When Pt2Ag5 [C2/m, monoclinic] is calculated with r2SCAN, the V/N is 17 A^3/atom.
We ran LDA on PtZn [Pmmn, orthorhombic] and found that its V/N is 14 A^3/atom. In the lab, PtZn (P4/mmm) shows a volume of 14.40 Å³/atom (diffraction).
When Ni3Pd3InSn [Pm] is calculated with r2SCAN, the V/N is 14 A^3/atom.
We ran MACE-MPA-0 (machine-learned potential) on Si2GeN4 [P21/m] and found that its V/N is 11 A^3/atom.
We ran r2SCAN on MgIn2S2Te2 [C2, monoclinic] and found that its V/N is 31 A^3/atom.
We ran r2SCAN+D4 on CaAgBi [P63mc] and found that its V/N is 26 A^3/atom.
When LiNbSO [C2/m, monoclinic] is calculated with MACE-MPA-0+D3(BJ) (machine-learned potential), the V/N is 13 A^3/atom.
We ran SevenNet-0 (machine-learned potential) on Au8Ag3In2 [Cmmm, orthorhombic] and found that its V/N is 21 A^3/atom.
We ran MACE-MPA-0 (machine-learned potential) on CdAl4SbAs3Se [Pm, monoclinic] and found that its V/N is 26 A^3/atom.
We ran r2SCAN on Ni3Ge [Pmmn, orthorhombic] and found that its V/N is 11 A^3/atom.
We ran r2SCAN on Sr4SSe3 [P2/c, monoclinic] and found that its V/N is 30 A^3/atom.
We ran HSE06 on zinc-blende beryllium polonide and found that its V/N is 25 A^3/atom.